Simulation summary

At the r²SCAN+rVV10 level, Cu₃Ga₂P₄ [Cmcm] shows a theoretical E_g of 0.0 eV.
According to QSGW, RbK₂P [Fm-3m] has a theoretical E_g of 2.7 eV.
At the r²SCAN level, VCo₄Be₂₀Al₅ [I-4] shows a theoretical E_g of 0.0 eV.
At the HSE06 level, Na₁₃Sn₄TcO₁₈ [C2] shows a theoretical E_g of 1.3 eV.
According to r²SCAN+rVV10, Sb₂Se₂S [R-3m] (remark: without spin-orbit coupling) has a theoretical E_g of 0.1 eV. In experiments on Sb2Se2S (alloy, Pnma), the band gap is 1.25 eV (nanostructure, optical absorption).
At the GW (G0W0 from r²SCAN) level, chalcopyrite MgSiP2 [I-42d] (start: r²SCAN) shows a theoretical E_g of 2.3 eV. Measurements on it find a band gap of 2.34 eV (chalcopyrite, UV-vis-NIR transmittance).
At the r²SCAN+rVV10 level, La₂HfO₄ [C2/m] shows a theoretical E_g of 0.0 eV.
According to r²SCAN, ZrVZn [Imm2] has a theoretical E_g of 0.0 eV.